- Al5As3NP (space group R3m, #160), at a pressure of 1.5 GPa: HSE06 hybrid DFT average volume per atom 19.4 Å³ per atom
- CoCuSe4Sn (space group Imma, #74), (001) biaxial strain, ε = +2%: r2SCAN meta-GGA average volume per atom 21.3 Å³ per atom
- In2Se8Zn5 (space group I-4m2, #119): DFT (PBEsol) average volume per atom 24.3 Å³ per atom
- C5H5NO3S (space group P21/c, #14), at a pressure of 6 GPa: HSE06+D3 average volume per atom 8.1 Å³ per atom; vs experimental value: C5H5NO3S (P21/c) at ambient pressure: volume 10.26 Å³/atom (298 K, diffraction)
- LaY3Ag2 (space group P4/mmm): r2SCAN+SOC average volume per atom 27.8 Å³ per atom
- Ge3Pd2 (space group P63/mmc, #194): HSE06 hybrid DFT average volume per atom 17.5 Å³ per atom
- LaAu4Sn (space group F-43m): r2SCAN meta-GGA average volume per atom 21.6 Å³ per atom
- Sr3Ni2O5 (space group Cmmm): DFT (PBEsol) (remark: doubtful) average volume per atom 13.4 Å³ per atom
- ordered SnSe0.5Te0.5 (space group Cm, #8): rev-vdW-DF2 average volume per atom 29.9 Å³ per atom
- C8H8OS2 (space group P-1, #2): r2SCAN+D3(BJ)-ATM average volume per atom 10.3 Å³ per atom; vs experimental value: volume 10.56 Å³/atom (123 K, diffraction)
- ordered In0.5Al0.5BP2 (space group P3m1, #156): PET-MAD-S 1.6 (machine-learned potential) average volume per atom 16.9 Å³ per atom
- Co2WY2 (space group Immm, #71): PET-OMat-S (machine-learned potential) average volume per atom 18.8 Å³ per atom
- BaZn2Bi2 (space group I4/mmm), +1.5% uniaxial strain along [110]: r2SCAN meta-GGA average volume per atom 28.4 Å³ per atom
- C7H4Br2O (space group P21, #4): r2SCAN+D3(BJ) average volume per atom 13.2 Å³ per atom
- Se5Ti (space group Cmcm, #63), (010) biaxial strain, ε = +1.2%: rev-vdW-DF2 average volume per atom 24.7 Å³ per atom
- AuSb3Sn2 (space group Cm, #8), Cm-ordered: r2SCAN meta-GGA average volume per atom 33.9 Å³ per atom